{"formula": "GaAlSb2", "sg": "P-4m2", "xc": "PBEsol", "length of lattice vector a [Å]": 4.336, "cell length c [Å]": 6.130}
{"formula": "ordered Hf0.5Ti0.5O2(001)", "sg": "No. 13", "case": "7.6 Å film", "xc": "PBEsol", "average nearest-neighbor distance ⟨d_NN⟩ [Å]": 1.938, "film thickness measured between the outermost atomic centers [Å]": 5.986, "minimum atomic pair distance r_min [Å]": 1.878}
{"formula": "intermetallic CaLaCd2", "case": "film with its surfaces parallel to the (110) planes, about 11 Å thick", "xc": "PBEsol", "density of electronic states g(E) within roughly 0.2 eV on either side of the Fermi level [states/eV per atom]": 0.783}
{"formula": "gamma-CuTi(001)", "case": "11.7 Å film", "xc": "PBEsol", "surface energy σ [J m-2]": 2.73}
{"formula": "tin diselenide", "case": "Bi incorporated on the Sn sublattice (Bi_Sn) in a sheet, 8.33% Bi", "xc": "r2SCAN", "calculated max. energy gap near E_F [eV]": 0.796, "calculated E_gap (HOMO-LUMO) [eV]": 0.000}
{"formula": "MnZnS2 (manganese zinc sulfide)", "sg": "No. 156", "case": "(11-20) face, 7.7 Å film", "xc": "r2SCAN", "remark": "not the ground state", "ionization potential [eV]": 5.42}
{"formula": "intermetallic LaSn4", "sg": "No. 63", "xc": "PBEsol", "density of electronic states g(E) within roughly 0.4 eV on either side of the Fermi level [states/eV per atom]": 0.533}
{"formula": "intermetallic CuAl7", "sg": "No. 12", "case": "Cd incorporated on the Al sublattice (Cd_Al) (site 1 of 4), 1 in 21", "xc": "PBE+D4", "energy of substitution [eV]": 0.85}
{"formula": "In4NP2As", "sg": "R3m", "case": "(11-20) surface, 8.1 Å film", "xc": "PET-OMat-S (machine-learned potential)", "surface energy σ [J m-2]": 0.40}
{"formula": "ordered HfS0.5Se0.5Te", "sg": "No. 8", "case": "I incorporated on the S sublattice (I_S) (site 2 of 2), 1 in 4", "xc": "optB88-vdW", "density of electronic states g(E) within roughly 0.4 eV on either side of the Fermi level [states/eV per atom]": 0.217}
{"formula": "GeCrTe3", "sg": "R-3", "case": "sheet, 1 layer", "xc": "r2SCAN+rVV10", "E_vac − E_CBM [eV]": 4.47}
{"formula": "Cr2VTe4 (chromium vanadium telluride)", "sg": "No. 12", "xc": "PBE", "mean atomic volume [Å³ per atom]": 24.5}
{"formula": "ordered Mg0.25Zn0.75Cl2", "sg": "No. 1", "xc": "PBEsol", "calculated band gap E_g [eV]": 4.26}
{"formula": "copper chromium disulfide(11-20)", "sg": "No. 160", "case": "3.5 Å film", "xc": "PBEsol", "surface energy σ [J m-2]": 0.56}
{"formula": "Ge2Sc2SeTe4", "sg": "No. 8", "xc": "PBEsol", "mass density [g/cm^3]": 5.625, "average nearest-neighbor distance ⟨d_NN⟩ [Å]": 2.754, "length of lattice vector a [Å]": 12.85, "unit-cell edge length b [Å]": 5.777, "cell length c [Å]": 9.168, "angle β between the conventional lattice vectors a and c [°]": 134.3}
{"formula": "ThRh2Si2", "sg": "I4/mmm", "case": "(100) surface, 8.1 Å film", "xc": "r2SCAN", "surface energy σ [J m-2]": 1.84}
{"formula": "Hf2VNbN4", "sg": "Pmm2", "xc": "PBEsol", "calculated band gap E_g [eV]": 0.00}
{"formula": "Sc2AlN3 (scandium aluminum nitride)", "sg": "No. 139", "case": "(001) face, 13.1 Å film", "xc": "PBE", "E_vac − E_CBM [eV]": 2.92}
{"formula": "ordered Cd0.5Zn0.5S0.5Se0.5(11-20)", "sg": "No. 160", "case": "4.1 Å film", "xc": "PBE", "E_vac − E_CBM [eV]": 3.72}
{"formula": "2H-molybdenum diselenide", "case": "neutral vacancy on the Mo sublattice (V_Mo), under +3.6% of biaxial strain in the (0001) plane, 24-atom cell", "xc": "rev-vdW-DF2", "remark": "doubtful", "M_tot per cell [μB]": 0.335, "maximum atom-resolved spin moment [μB]": 0.079}
{"formula": "NaCl-type barium selenide", "experiment": "band gap = 3.6 eV", "xc": "PBE+D3(BJ)", "calculated max. energy gap near E_F [eV]": 2.001, "calculated E_gap (HOMO-LUMO) [eV]": 2.001}
{"formula": "MoSeTe", "case": "freestanding sheet", "xc": "PBE", "density of electronic states g(E) within roughly 0.4 eV on either side of the Fermi level [states/eV per atom]": 0.269}
{"formula": "ordered GaTe0.25Se0.75", "sg": "No. 156", "case": "neutral vacancy on the Ga sublattice (V_Ga) (site 1 of 4), 32-atom cell", "xc": "PBE+D3(BJ)", "average displacement of first-nearest-neighbor atoms away from the defect site [Å]": -0.506, "displacement d_max of the most displaced host atom [Å]": 1.246}
{"formula": "HfGeO4", "sg": "Cmmm", "case": "(100) surface, 6.5 Å film", "xc": "PBEsol", "surface energy σ [J m-2]": 0.80}
{"formula": "Bi3SbSeTe5", "sg": "No. 8", "xc": "PET-OMAD-S (machine-learned potential)", "bulk modulus B [GPa]": 30}
{"formula": "Ba2SrTi3O9 (barium strontium titanium oxide)", "sg": "No. 99", "case": "neutral vacancy on the O sublattice (V_O) (site 4 of 6), 30-atom cell, from the pure elements", "xc": "LDA", "remark": "doubtful: it includes the strain energy of another functional's geometry", "formation energy [eV]": 5.97}
{"formula": "intermetallic IrCu2Al3(100)", "sg": "No. 65", "case": "6.3 Å film", "xc": "PBE", "vacuum work function [eV]": 4.78}
{"formula": "hcp cobalt(0001)", "sg": "No. 194", "case": "15.8 Å film", "xc": "PBE", "net magnetic moment μ [μ_B/atom]": 1.65}
{"formula": "BNbO4", "sg": "No. 141", "xc": "PBE", "E_f [eV atom⁻¹]": -2.57}
{"formula": "intermetallic NbTi(100)", "sg": "No. 65", "case": "8.1 Å film", "xc": "rev-vdW-DF2", "vacuum work function [eV]": 3.75}
{"formula": "Na2LiSbO4", "sg": "P-6m2", "case": "Zn substituting for Li, under -1% of biaxial strain in the (0001) plane (on the ordered crystal's own axes), 1 in 4", "xc": "LDA", "remark": "doubtful: it includes the strain energy of another functional's geometry", "energy of substitution [eV]": -0.42}
{"formula": "Cd2SeTe", "sg": "P3m1", "case": "Cl substituting for Se, 1 in 9", "xc": "PBE+D3(BJ)", "energy of substitution [eV]": 0.22}